Calculated properties

Q: What does DFT (r2SCAN) give for Nb5As6 (space group P-6m2)?
A: The density is 7.56 g/cm³, the cohesive energy is 5.15 eV/atom and the states at Fermi level is 0.392 per eV per atom.

Task: estimate the DFT (r2SCAN) result for TcSi23O44(BO3) (space group P1).
Answer: volume 12.8 Å³ per atom

Task: estimate the r2SCAN+rVV10 result for Sr4PdSe3 (space group R-3m).
Answer: energy of formation -1.86 eV per atom

Q: What does DD-r2SCANH with spin-orbit coupling give for vacancy-ordered double perovskite Cs2TeCl6?
A: The theoretical band gap is 4.46 eV.
In experiments on it, the optical gap is 2.51 eV (powder, optical absorption edge).

Task: estimate the DFT (r2SCAN) result for OsIrSiP7 (space group P1).
Answer: density 6.56 g/cm³, energy above competing phases 34 meV/atom and cohesive energy 4.89 eV/atom

Task: estimate the r2SCAN+rVV10 result for the ordered Hg0.3Cd0.7F2 (001) surface (space group C2/m).
Answer: surface energy 0.58 J/m²

Q: What does r2SCAN+rVV10 give for the (10-2) surface of BiNiFeSbS2 (space group P21)?
A: The work function is 4.54 eV.

Q: What does r2SCAN+rVV10 give for the (001) surface of Cs6Pb5InBr18 (space group P21) (remark: perhaps lowered by a distortion)?
A: The surface energy is 0.20 J/m².

Task: estimate the DFT (r2SCAN) result for Ca2NiSi3 (space group Fddd).
Answer: mean energy of a set of vacancies 2.14 eV

Q: What does DFT-PBEsol give for the ordered PtSn0.5Si0.5 (10-2) surface (space group P21/m)?
A: The surface energy is 1.01 J/m².

Task: estimate the DFT (r2SCAN) result for Pd2Hg5 (space group Ibam).
Answer: energy of formation -0.04 eV per atom

Q: What does DFT (r2SCAN) give for SnTa2TeO10 (space group P1)?
A: The volume is 11.8 Å³ per atom.